Computed values

CdZnSSe [P3m1] (at 6 GPa) was studied in PW91, where its calculated direct gap E<sub>g</sub>,dir equals 0.799 eV. As measured, Cd0.5Zn0.5S0.5Se0.5 (wurtzite, P63mc) has a band gap of 2.43 eV (film, 300 K, optical transmission).
ordered AlP<sub>0.5</sub>As<sub>0.5</sub> [R3m, rhombohedral] was studied in MACE-MPA-0 (machine-learned potential), where its c<sub>44</sub> equals 34.74 GPa.
Within DFT-PBEsol, face-centered cubic Pt (pressure: 3 GPa) is found to have a volume of 14.9 A^3/atom. Experimentally, Pt (Fm-3m) at ambient pressure has a volume of 15.09 Å³/atom (diffraction).
Sn<sub>2</sub>Zn<sub>5</sub>S<sub>6</sub>Se [R3m, rhombohedral] was studied in DFT-PBE, where its crystallographic density D<sub>x</sub> equals 4.168 g/cm3, its average nearest-neighbor distance equals 2.428 Å, its unit-cell edge length a equals 3.893 Å, its length of lattice vector c equals 76.08 Å and its avg. NN distance at the Sn site (4 neighbors) equals 2.860 Å.